First-principles data

According to LDA, Pb$_2$FeH$_6$ [Fm$\bar{3}$m] has an average electron effective mass of 0.43 mₑ. At the BEEF-vdW level, PtBiSe [Pmn2$_1$] ([001]–[100] shear strain: +2.25%) shows a D(E) averaged from about 0.2 eV below to about 0.2 eV above E$_F$ of 0.552 states/eV per atom, an E$_{strained}$ − E$_{unstrained}$ of 0.802 meV atom⁻¹ and a shear stress σ$_s$ of 0.448 GPa. At the EV93 level, ordered GaSe$_{0.75}$S$_{0.25}$ [P6$_3$mc] (uniaxial strain ∥ [1$\bar{1}$00]: +2.4%) shows a theoretical band-gap energy of 1.38 eV. At the PBEsol level, ordered Cd$_{0.5}$Hg$_{0.5}$S$_{0.5}$Te$_{0.5}$ [P3m1] (biaxially strained by +0.5% in the (11$\bar{2}$0) plane) shows a min. optical phonon freq. at Γ (imag. as negative) of 24.24 1/cm. At the r2SCAN level, AgSbTe$_2$ (silver antimony ditelluride) [Cmmm] (lattice fixed to that of AuSbTe$_2$) (remark: doubtful) shows a mean carrier speed at the Fermi energy of 8.099 10⁵ m/s. According to MS0, Ti$_4$CrCN$_4$ [I4mm] has a net spin moment of 0.23 μB per atom. At the r2SCAN level, HfTa$_2$VC$_3$ [R3m] shows a ΔE$_f$ of -0.70 eV atom⁻¹. According to PET-OMat-S (machine-learned potential), SnB$_2$Te$_4$ [I422] has a V/N of 27.4 Å³ per atom. At the r2SCAN level, Ti$_6$Al$_2$O [P$\bar{3}$m1] (pressure: 6 GPa) shows an a of 5.706 angstrom, a lattice parameter c of 4.615 angstrom, a calculated density of 4.558 g/cc, a mean nearest-neighbor separation of 2.235 angstrom, a shortest center-to-vertex distance in the Ti coordination polyhedron of 2.077 angstrom and a longest Ti bond length in the first coordination shell of 2.077 angstrom. According to PET-OMAD-S (machine-learned potential), CaPd$_5$AlGa [Cmmm] has a B$_0$ of 125 GPa. At the AM05 level, CuGa2PS2 [I-4m2] (+1.5% uniaxial strain along [001]) shows an average electron effective mass of 0.13 mₑ. At the LDA level, BiSF [Pnma] shows a V/N of 17.6 Å³ per atom. According to r2SCAN, Na$_3$AlF$_6$ (sodium aluminum hexafluoride) [I4/mmm] (pressure: 20 GPa) has a V/N of 11.1 Å³ per atom. Experimentally, Na3AlF6 (P21/c) at ambient pressure has a volume of 11.72 Å³/atom (diffraction). According to r2SCAN, TlSiTe$_3$ [C2/m] has a D(E) averaged from about 0.2 eV below to about 0.2 eV above E$_F$ of 0.291 states/eV per atom. At the r2SCAN level, AlBr$_2$I [C2/m] shows a theoretical smallest direct gap of 3.602 eV. According to PBEsol, Zr2Ti2Ge3 [C2/m] has a V/N of 19.5 Å³ per atom. According to r²SCAN+rVV10, AlSeCl$_7$ [P1] has a theoretical smallest direct gap of 3.211 eV. According to MACE-MPA-0 (machine-learned potential), HfCu$_4$Cd [F$\bar{4}$3m] (remark: without LO-TO splitting) has a highest optical phonon frequency at Γ of 279 1/cm. At the r2SCAN level, CuSnZn2O4 [Pmm2] shows a net spin moment of 0.12 μB per atom. According to HSE06, PdPtAgZn [I4/mmm] has a min. optical phonon freq. at Γ (imag. as negative) of 87.96 1/cm. At the PBEsol level, MgCd3S3Se [Fmmm] shows a configurational energy (Pmmm ordering taken as zero) of -4.294 meV atom⁻¹. At the PBEsol level, ordered GaAs$_{0.5}$Sb$_{0.5}$ [Aem2] shows a ΔE$_f$ of -0.20 eV atom⁻¹. According to rSCAN, SnAlF$_5$ [Immm] (remark: doubtful: it includes the strain energy of another functional's geometry) has a ΔE$_f$ of -3.20 eV atom⁻¹. At the PET-MAD-S 1.6+D3(BJ) (machine-learned potential) level, C10H8 [P21/c] shows a V/N of 9.3 Å³ per atom. As measured, it has a volume of 9.50 Å³/atom (80 K, diffraction). According to PBEsol, Ag$_2$InBi$_3$ [Amm2] (biaxially strained by +0.5% in the (001) plane) has a V/N of 25.6 Å³ per atom. At the r2SCAN level, FeAu$_2$Ga [Fm$\bar{3}$m] (remark: not the ground state) shows a ΔE$_f$ of 0.03 eV atom⁻¹. According to r2SCAN, LiMgPt$_3$Si [R3m] has a calculated density of 11.38 g/cc, a mean nearest-neighbor separation of 2.532 angstrom, an a of 5.412 angstrom, a lattice parameter c of 11.12 angstrom and a Li-site bond length averaged over the 16 nearest neighbours of 3.041 angstrom. According to HSE06, Cs3KRb2O6 [No. 44] (biaxial ε_∥ = +1.2%, (001) plane) has an average electron effective mass of 0.66 mₑ. At the PBEsol level, Cu$_3$AsSeS$_3$ [Cm] shows a V/N of 18.7 Å³ per atom. At the PET-OMat-S (machine-learned potential) level, SrSc$_2$FeO$_6$ [R$\bar{3}$] shows a V/N of 13.5 Å³ per atom. According to AM05, Ga$_2$Al$_2$N$_3$P [Cm] has a theoretical band-gap energy of 0.00 eV. According to HSE06, δ-Al3Ni2 [P-3m1] (remark: doubtful: it includes the strain energy of another functional's geometry) has a ΔE$_f$ of -0.69 eV atom⁻¹. As measured, it has a formation enthalpy of -282.6 kJ/mol, or -0.5858 eV/atom (δ).